DFT results

Compound  Symmetry  Case  Method  Remark  Result  experimental value
MAX-phase Ti₂GaC  -  -  PBEsol  -  volume 13.4 Å³ per atom  -
cristobalite-type BPO₄  -  -  PBE  -  volume 11.0 Å³ per atom  volume = 10.38 Å³/atom (diffraction)
ordered AlP₀.₆As₀.₄  R3m  -  GFN1-xTB (tight binding)  -  volume 21.5 Å³ per atom  -
MoWO₅  Amm2  -  PET-OMat-S (machine-learned potential)  -  volume 14.1 Å³ per atom  -
PbSi₇C₈  P3m1  -  r²SCAN  -  calculated band gap 0.36 eV  -
IrCu₂Al  Cmmm  -  PBE  -  volume 13.4 Å³ per atom  -
ordered Sc₀.₇₅In₀.₂₅N  C2/c  -  r²SCAN  -  volume 11.8 Å³ per atom  -
Mg7Zr  Fm-3m  -  EAM (force field)  -  Hill shear modulus 22.81 GPa; Young's modulus (Voigt–Reuss–Hill average) 59.76 GPa; C11 67.41 GPa; C12 45.00 GPa; C44 36.56 GPa; Poisson's ratio (Voigt–Reuss–Hill average) 0.310  -
ordered Ga₀.₅Al₀.₅N  R3m  -  PBE  without LO-TO splitting  ω_max(Γ) 691 1/cm  -
BaTiO₃  Amm2  (001) plane strained biaxially by -0.8%  PET-MAD-S 1.6+D3(BJ) (machine-learned potential)  -  volume 12.7 Å³ per atom  unstrained BaTiO3 (Amm2): volume = 12.87 Å³/atom (diffraction)
MgCd₂Zn₃O₆  Cm  (100) plane strained biaxially by +3.6%  MACE-MPA-0+D3(BJ) (machine-learned potential)  -  elastic strain energy 13.01 meV/atom; average in-plane normal stress (+ tensile, − compressive) 4.420 GPa  -
Cu₂CoSnS₄  C2  -  PBEsol  -  volume 18.8 Å³ per atom  Cu2CoSnS4 (I-42m): volume = 19.63 Å³/atom (diffraction)
WC-type TaAs  -  -  rSCAN  -  density of electronic states g(E) within roughly 0.2 eV on either side of the Fermi level 0.142 states/eV per atom  -
GeSb₂Se₂Te₂  -  isolated sheet  PBE  -  lattice parameter a 4.153 Å; mean NN distance 2.875 Å; thickness between the outermost atoms 10.79 Å  -
hexagonal Na₃Sb  P6₃/mmc  +2% strain applied along the [11̄00] axis  PET-OMat-S (machine-learned potential)  -  elastic strain energy 1.121 meV/atom; uniaxial normal stress (compression negative) 0.579 GPa  -
LaYS₃  P3m1  -  PBE  without LO-TO splitting  ω_max(Γ) 278 1/cm  -